Calculated properties

Task: estimate the r2SCAN meta-GGA result for lanthanum tantalate (LaTaO$_{4}$) (I4$_{1}$/a).
Answer: volume 14.2 Å³ per atom
In experiments on LaTaO4 (Cmc21), the volume is 13.72 Å³/atom (diffraction).

Task: estimate the r2SCAN+D4 result for lanthanum fluoride (LaF$_{3}$) (P6$_{3}$/mmc).
Answer: volume 12.7 Å³ per atom
As measured, it has a volume of 13.70 Å³/atom (diffraction).

Task: estimate the HSE06 hybrid DFT result for double perovskite calcium magnesium tungstate.
Answer: volume 11.6 Å³ per atom
In the lab, it shows a volume of 11.60 Å³/atom (293 K, diffraction).

Q: What does r2SCAN+rVV10 give for Rb3SbTe4 (I-43m)?
A: The volume is 41.3 Å³ per atom.

Task: estimate the r2SCAN+rVV10 result for Cs$_{2}$Cu$_{3}$Au$_{3}$S$_{4}$ (P-3m1).
Answer: volume 27.0 Å³ per atom

Q: What does r2SCAN meta-GGA give for CsSc4Se6 (Pmm2)?
A: The volume is 28.3 Å³ per atom.

Q: What does r2SCAN+rVV10 give for Ag2BeSiSe2S2 (Pc)?
A: The volume is 20.6 Å³ per atom.

Q: What does HSE06 hybrid DFT give for Tb$_{2}$Hf$_{2}$O$_{7}$ (Ama2)?
A: The volume is 13.0 Å³ per atom.

Task: estimate the r2SCAN+rVV10 result for CsThAgPo3 (Cmcm).
Answer: volume 38.8 Å³ per atom

Q: What does r2SCAN+rVV10 give for RbSbOF4 (P21/m)?
A: The volume is 15.4 Å³ per atom.

Q: What does HSE06 hybrid DFT give for Zn$_{2}$Ge$_{5}$N$_{8}$ (P-42m)?
A: The volume is 11.5 Å³ per atom.

Task: estimate the r2SCAN meta-GGA result for Hg$_{3}$PtAu$_{2}$Ir$_{2}$Te$_{6}$ (Cmcm).
Answer: volume 25.4 Å³ per atom